Calculated properties

Crystal; Symmetry; Functional; Remark; Band gap by PBE0 [eV]; expt.
B2MnO4; I-4; PBE0; -; 6.65; -
antifluorite potassium hexachlororhenate; -; PBE0; -; 3.49; -
HoScS3; R32; PBE0; 4f levels left out; 3.55; -
lanthanum yttrium oxide; R3c; PBE0; -; 6.46; -
B2EuF2O3; P321; PBE0; -; 6.02; -
F6FeKNi; Pmmm; PBE0; -; 4.64; -
Cl4MnSr; I4_1/a; PBE0; -; 6.72; -
As2PtRb2; Cmcm; PBE0; -; 1.93; -
CrF6LiMn; P4_2nm; PBE0; -; 5.37; -
CaCoF4; P2/c; PBE0; -; 6.36; -
TlMgPS4; I222; PBE0; -; 4.37; -
B3Ca2H13; P1; PBE0; -; 4.69; -
Li2B4O7; C2; PBE0; -; 7.60; Li2B4O7 (I41cd): optical gap = 7.3 eV (absorption edge)
FeNa4O5; P-1; PBE0; -; 3.22; -
CaN4Si2Sr; Pc; PBE0; -; 5.16; -
AgWF8; P4/nmm; PBE0; -; 2.92; -
Cs2ZrCl6; Fm-3m; PBE0; -; 5.71; Cs2ZrCl6 (Fm-3m): optical gap = 4.77 eV (nanostructure, UV-visible absorption onset)
O5Ra3Si; I4/mcm; PBE0; -; 5.30; -
rubidium lithium molybdate; P6_3; PBE0; -; 6.84; -
F4InMo; I4_1md; PBE0; -; 3.79; -
BCoLiO3; P-1; PBE0; -; 5.50; -
B2HfMnO6; R-3; PBE0; -; 6.24; -
BaLi4Te3; P4/mmm; PBE0; -; 2.86; -
KNiCoF6; Pmmm; PBE0; -; 3.40; -